First-principles data

Q: What does PBEsol give for CoPd<sub>2</sub>Ni(110) (space group No. 25) (d<sub>slab</sub> = 6.4 Å)?
A: The net moment is 0.9 μB/atom.

Q: What does mBJ give for K2PdF6 (space group Fm-3m)?
A: The calculated band gap is 4.0 eV.

Q: What does HSE06@PBE give for the (100) surface of SrZnNF (space group P4/nmm) (7.3 Å film)?
A: The electron affinity is 3.3 eV.

Q: What does PBE+D3(BJ) give for the V<sub>S</sub><sup>0</sup> defect (next to 3 Mo) in WMoS<sub>2</sub>Se<sub>2</sub> (space group No. 156) (24-atom cell, μ<sub>i</sub> = μ<sub>i</sub>(pure element))?
A: The defect formation energy is 3.5 eV.

Task: estimate the PBE result for Br substituting for Te in HgZnSeTe (space group Pmm2) (1 in 8).
Answer: substitution energy -0.2 eV

Task: estimate the PBE result for a neutral Li interstitial in YLuTa2O8 (space group P2) (24-atom cell).
Answer: net spin moment of the cell 1 μB and largest spin moment on one atom 0.364 μB

Q: What does PBE give for a two-dimensional (2D) nanosheet of In<sub>6</sub>Te<sub>5</sub>S (remark: doubtful)?
A: The ionization energy is 5.5 eV.

Task: estimate the PBE result for ordered Mg<sub>0.5</sub>Zn<sub>0.5</sub>O(010) (space group No. 8) (d<sub>slab</sub> = 6.6 Å).
Answer: ionization energy 5.7 eV

Task: estimate the PBEsol result for Mg<sub>2</sub>SnSiO<sub>6</sub> (space group No. 9).
Answer: volume 11 Å³/atom

Task: estimate the PBE result for S at the N position (S_N) (site 2 of 4) in trigonal Nb4WCN4 (space group P3m1) (1 in 16) (remark: doubtful: it includes the strain energy of another functional's geometry).
Answer: substitution energy 2.2 eV

Experiment gives BiSeI (Pnma) a = 8.707, b = 4.22, c = 10.584 Å (on the paper's own axes).
Q: What does r²SCAN+D3(BJ) give for BiSeI (space group No. 62)?
A: The lattice constant a is 8.813 Å, the lattice constant b is 4.231 Å and the lattice constant c is 10.69 Å.

Task: estimate the PET-MAD-S 1.6 (machine-learned potential) result for InGaNAs (space group No. 156).
Answer: energy of formation 0.1 eV/atom

Q: What does PBE give for ordered Cd<sub>0.5</sub>Zn<sub>0.5</sub>F<sub>2</sub>(010) (space group No. 65) (d<sub>slab</sub> = 14.0 Å)?
A: The ionization energy is 8.0 eV.

Q: What does PBE give for the S<sub>Sb</sub><sup>0</sup> defect (3-fold site) in Sb<sub>2</sub>STe<sub>2</sub> (space group No. 160) (35-atom cell, μ<sub>i</sub> = μ<sub>i</sub>(pure element)) (remark: doubtful: it includes the strain energy of another functional's geometry)?
A: The defect formation energy is 1.7 eV.

Q: What does PBE give for a two-dimensional (2D) nanosheet of ordered PtSe<sub>0.25</sub>S<sub>1.75</sub>?
A: The calculated band gap is 1.6 eV.

Task: estimate the PET-OMAD-S (machine-learned potential) result for β-MoGe<sub>2</sub>(110) (space group No. 139) (d<sub>slab</sub> = 7.1 Å).
Answer: surface energy 1.7 J/m2